Computed values

Task: estimate the MACE-MPA-0 (machine-learned potential) result for a (0001)-oriented surface of low quartz (SiO₂) (d_slab = 9.2 Å).
Answer: E_surf 2.20 J m-2
In experiments on SiO2 (quartz, P3121), the mean surface energy is 0.78 J/m² (powder).

Q: What does r2SCAN give for indium-site tin in CdInAlO₄ [R3m, No. 160] (at a (0001) biaxial strain of +1.5% (ordered structure's axes), site fraction 1/4) (remark: doubtful: it includes the strain energy of another functional's geometry)?
A: The substitution energy is 0.80 eV.

Q: What does HSE06@PBE give for the (1 1 0) zinc-blende CdS surface (d_slab = 8.4 Å)?
A: The CBM depth below vacuum is 4.19 eV.
In the lab, CdS (P63mc) shows an electron affinity of 4.5 eV (approximate value).

Q: What does PET-OMat-S (machine-learned potential) give for nickel-site silver in B2 NiMn (site fraction 1/16)?
A: The substitution energy is 1.35 eV.

Q: What does PBEsol give for TaNb [Cmmm, No. 65]?
A: The V/N is 17.6 Å3/atom.

Task: estimate the optB86b-vdW result for the (1 0 0) polar orthorhombic HfO₂ surface [Pca2₁, No. 29] (d_slab = 7.8 Å).
Answer: CBM depth below vacuum 3.33 eV
As measured, HfO2 (phase not stated) has an electron affinity of 2.5 eV.

Q: What does LDA give for oxygen-site nitrogen in ZrO₂ [P3̄m1, No. 164] (16.7% N substitution)?
A: The total spin moment ms of the cell is 1 μ_B and the highest spin moment of any atom is 0.570 μ_B.

Q: What does PET-OMat-S (machine-learned potential) give for the (0 0 1) Cu₂As surface [P4/nmm, No. 129] (d_slab = 5.9 Å)?
A: The E_surf is 0.63 J m-2.

Q: What does PBEsol0 give for InGaAsSb [Pmn2₁, No. 31] (remark: doubtful: the step to a band edge, which was taken from another method's bands, may not hold here)?
A: The calculated E_gap is 0.00 eV.

Q: What does LDA give for the (11-20) surface of CdHgZnS3 [P3m1] (6.1 Å film)?
A: The calculated E_gap is 1.47 eV.

Task: estimate the LDA result for Ni₂In₃ [P3̄m1, No. 164] (remark: doubtful: it includes the strain energy of another functional's geometry).
Answer: ΔEf -0.24 eV atom⁻¹
Experiment gives it a formation enthalpy of -103.6 kJ/mol (298.15 K, experimental value quoted from Schmid).

Task: estimate the PBEsol result for the (1 1 0) pyrite PdSe₂ surface (d_slab = 9.0 Å).
Answer: average nearest-neighbour interatomic distance 2.429 Å, film thickness measured between the outermost atomic centers 8.512 Å and closest atom–atom distance 2.354 Å

Task: estimate the HSE06 result for the (0 1 0) CdV₂O₆ surface [C2/m, No. 12] (d_slab = 3.6 Å).
Answer: CBM depth below vacuum 4.23 eV

Q: What does r2SCAN give for rock-salt ScS [Fm-3m] (remark: doubtful: it includes the strain energy of another functional's geometry)?
A: The ΔEf is -2.11 eV atom⁻¹.
When ScS (Fm-3m) is measured, the formation enthalpy is -413 kJ/mol (NaCl type, 298 K).

Task: estimate the PBE+D4 result for the (112̄0) HgZnSeTe surface [R3m, No. 160] (d_slab = 8.8 Å).
Answer: CBM depth below vacuum 4.05 eV

Task: estimate the PBEsol result for the (1 1 0) Mn₂PdNi surface [P4/mmm, No. 123] (d_slab = 6.1 Å).
Answer: net magnetization 2.22 μB/atom